First-principles data

formula, space group, method, r2SCAN gap without the coupling [eV], measured
AgBiOS, P4/nmm, r2SCAN, 0.90, "band gap 1.5 eV (tetragonal ZrSiCuAs type, powder, diffuse reflectance UV-Vis)"
rhombohedral NaAgSn2Br6, "R3, No. 146", r2SCAN, 2.66, -
monoclinic BiSnBS4, "P2_1, No. 4", r2SCAN, 1.69, -
cubic Sr2YNbO6, "Fm-3m, No. 225", r2SCAN, 3.55, "Sr2YNbO6 (P21/c): band gap 3.9 eV (powder, diffuse reflectance)"